According to r2SCAN+rVV10, stannite Cu2CdSiTe4 [I-42m] has a BTE-calculated LTC along the a axis at 300 K using r2SCAN of 5.40 W/mK, a phonon thermal conductivity along b at 300 K from r²SCAN Boltzmann transport calculations of 5.40 W/mK, a lattice contribution to the c-axis thermal conductivity at 300 K from Boltzmann transport theory at the r2SCAN level of 4.26 W/mK, a Λ at κ_cum/κ_L = 0.5 (r2SCAN phonon BTE, 300 K) of 119.4 nm, a κ_L (avg., isotopically pure, 300 K, r2SCAN-BTE) of 5.09 W/mK and a Γ_4ph/Γ_total of heat-carrying phonons at 300 K (r2SCAN, BTE) of 17.9 %. In the lab, VO2 (P21/c) shows a formation enthalpy of -341.2 kcal/mol for V2O4 (monoclinic distorted rutile, 298.15 K). According to DFT (r2SCAN), monoclinic vanadium dioxide [P21/c] has a ΔH_f of -2.62 eV per atom. At the DFT (r2SCAN) level, the (20-1) face of FeCo4Ga [C2/m] shows a surface formation energy of 2.20 J m⁻². At the DFT (r2SCAN) level, Hf3SnO8 [P1] shows a ΔH_f of -3.29 eV per atom. At the AMSET without the carriers' screening of phonons (r2SCAN's bands fitted to HSE06's, with spin-orbit coupling) level, alpha-KNO3 [Pnma] shows a hole mobility at 600 K (AMSET) of 0.0 cm2/V·s, a maximum p-type power factor at 600 K from AMSET of 0.5 μW/(cm K²), a S (AMSET, p = 10¹⁹ cm⁻³, T = 600 K) of 617 μV K⁻¹, a p-type zT_max at 600 K for an assumed κ_lat of 0.03, a hole mobility μ_h at 600 K along the second-highest-mobility axis (AMSET) of 0.0 cm2/V·s and a Fröhlich scattering rate for holes in the pristine material at 600 K of 2650.9 per ps. At the hybrid DFT (HSE06) level, HfSnO4 [Pmma] shows a calculated bandgap energy of 3.63 eV. According to DFT (r2SCAN), the (111) face of KCa2LaF8 [P4/mmm] has a surface formation energy of 0.40 J m⁻². According to Meep, on r2SCAN, Sr2AuN [Cmcm] has a WGP ER (λ = 193 nm) of 7.0 dB and a TM transmittance of the wire-grid polarizer at 193 nm of 25 %. According to r2SCAN+DMFT at 600 K with a fixed double counting, paramagnetic, from the conductivity under 0.5 eV, Zr3Co2In3 [P-62m] has a DMFT plasma energy from the partial conductivity sum rule with a cutoff of 0.5 eV of 3.76 eV. According to r2SCAN+rVV10, Zn3BeSe4 [P-43m] has a mean atomic volume of 21.0 Å³ per atom. At the DFT (r2SCAN) level, the (110) face of Rb2InAlF6 [Fm-3m] shows a surface formation energy of 0.24 J m⁻². At the Boltzmann equation in the hybrid HSE06+D3 level, Sn2Te3 [R-3m] (remark: relaxed again to a c axis 7% shorter than its try's) shows an off-diagonal fraction κ_OD/κ_L at 300 K from phonon Boltzmann transport at the HSE06 level of 4.98 % and an average fractional linewidth Γ/ω at T = 300 K from the HSE06 phonon BTE of 1.80 %. According to hybrid DFT (HSE06), Ca2BiO2(AsO4) [Cmc21] has a calculated E_g^dir of 4.58 eV. According to DFT (r2SCAN), AuIn [Pm-3m] has a magnetization M of 0.00 Bohr magnetons per atom. According to Boltzmann equation in r2SCAN+U, NaMn3(CO3)4 [P-1] (temperature: 300) (remark: without scattering by spins) has an average lattice thermal conductivity at 300 K (r2SCAN+U) of 3.61 W/mK, a lattice thermal conductivity along the least conductive direction at 300 K (BTE, r2SCAN+U) of 2.59 W/mK and a lattice thermal conductivity anisotropy κ_max/κ_min at 300 K (r2SCAN+U, BTE) of 1.69. At the Boltzmann equation in r2SCAN level, NdNbO4 [C2/c] shows a relative coherence contribution to the lattice thermal conductivity at 300 K (BTE, r2SCAN) of 11.15 %, a max-to-min anisotropy ratio of the phonon thermal conductivity at 300 K from r²SCAN BTE calculations of 1.43, a r2SCAN BTE phonon thermal conductivity κ_ph in the direction of poorest heat conduction at 300 K of 3.03 W/mK, a ⟨Γ/ω⟩ (phonon BTE, r2SCAN, 300 K) of 2.73 %, a κ_l,avg (300 K, phonon BTE, r2SCAN) of 3.64 W/mK and a r2SCAN orientationally averaged lattice thermal conductivity κ_lat for 20 nm grains at 300 K of 2.27 W/mK. At the r2SCAN+rVV10 level, Y2SnSe [I41/amd] shows a ΔH_f of -1.50 eV per atom. According to DFT (r2SCAN), HfMoSi [Pnma] has a ΔH_f of -0.74 eV per atom. According to r2SCAN+U, Y2VO5 [C2/c] has a calculated E_g^dir of 1.20 eV and a calculated fundamental gap including spin–orbit effects of 1.17 eV. According to DFT (r2SCAN), the (201) face of VW2Mo2 [C2/m] has a work function φ of 3.79 eV. At the DFT (r2SCAN) level, the (211) face of CaRh3C [Pm-3m] shows a surface formation energy of 1.90 J m⁻². According to DFT (r2SCAN), sodium zinc orthosilicate (Na2ZnSiO4) [Pc] has a BTE-calculated LTC along the a axis at 300 K using r2SCAN of 5.12 W/mK, a phonon thermal conductivity along b at 300 K from r²SCAN Boltzmann transport calculations of 4.19 W/mK, a lattice contribution to the c-axis thermal conductivity at 300 K from Boltzmann transport theory at the r2SCAN level of 5.82 W/mK, a Λ at κ_cum/κ_L = 0.5 (r2SCAN phonon BTE, 300 K) of 55.1 nm, a κ_L (avg., isotopically pure, 300 K, r2SCAN-BTE) of 5.36 W/mK and a Γ_4ph/Γ_total of heat-carrying phonons at 300 K (r2SCAN, BTE) of 10.0 %. According to rev-vdW-DF2, HgZrS2 [P-3m1] has a ΔH_f of -1.20 eV per atom. At the DFT (r2SCAN) level, AgIn2AsTe2 [I-4m2] (remark: without scattering by electrons) shows a BTE-calculated LTC along the a axis at 300 K using r2SCAN of 2.88 W/mK, a phonon thermal conductivity along b at 300 K from r²SCAN Boltzmann transport calculations of 2.88 W/mK, a lattice contribution to the c-axis thermal conductivity at 300 K from Boltzmann transport theory at the r2SCAN level of 1.72 W/mK, a κ_L (avg., isotopically pure, 300 K, r2SCAN-BTE) of 2.50 W/mK and a r2SCAN-BTE phonon thermal conductivity at 300 K, maximised over all directions of 2.88 W/mK. According to hybrid DFT (HSE06), Zn2Ge2AsP3 [C2] has a calculated bandgap energy of 1.78 eV. At the DFT (r2SCAN) level, lanthanum monogermanide (LaGe) [Cmcm] shows a bulk modulus K of 65 GPa. At the DFT (r2SCAN) level, BaPd3Au2 [P6/mmm] shows a magnetization M of 0.00 Bohr magnetons per atom. According to hybrid DFT (HSE06), Nb3N2 [Immm] has a mean atomic volume of 12.2 Å³ per atom. Experimentally, Ti2N (P42/mnm) has a density of 4.913 g/cm³ (X-ray density). At the DFT (r2SCAN) level, dititanium nitride (Ti2N) [P4/nmm] shows a theoretical density of 4.98 g/cc, a decomposition energy (negative if stable) of 86 meV/atom, a crystal binding energy relative to isolated atoms of 6.09 eV per atom and an electronic density of states at the Fermi level N(E_F) of 0.46 per eV per atom. According to r2SCAN+U, GaV3O8 [Cm] (remark: without scattering by spins) has a r2SCAN+U phonon thermal conductivity in the a direction at 300 K from Boltzmann transport theory of 3.17 W/mK, a b-axis κ_L at 300 K from the phonon BTE with r2SCAN+U of 5.36 W/mK, a κ_L along c at 300 K (r2SCAN+U, phonon BTE) of 2.35 W/mK, a maximum directional κ_L at 300 K from the r2SCAN+U phonon Boltzmann transport equation of 5.36 W/mK and an average lattice thermal conductivity of the isotopically pure crystal at 300 K (BTE, r2SCAN+U) of 3.61 W/mK. Measurements on NbC (Fm-3m) find a volume of 11.16 Å³/atom (diffraction). According to r2SCAN+rVV10, B1 niobium carbide has a mean atomic volume of 11.2 Å³ per atom. According to Boltzmann equation in r2SCAN, Ti5Al2CN2 [R-3m] (remark: without scattering by electrons; metallic, and in good metals electrons carry most of the heat; the lattice part leaves out scattering by electrons, so may be too high) has a max-to-min anisotropy ratio of the phonon thermal conductivity at 300 K from r²SCAN BTE calculations of 2.49, a r2SCAN BTE phonon thermal conductivity κ_ph in the direction of poorest heat conduction at 300 K of 13.46 W/mK, a κ_l,avg (300 K, phonon BTE, r2SCAN) of 26.83 W/mK and a r2SCAN orientationally averaged lattice thermal conductivity κ_lat for 20 nm grains at 300 K of 8.94 W/mK.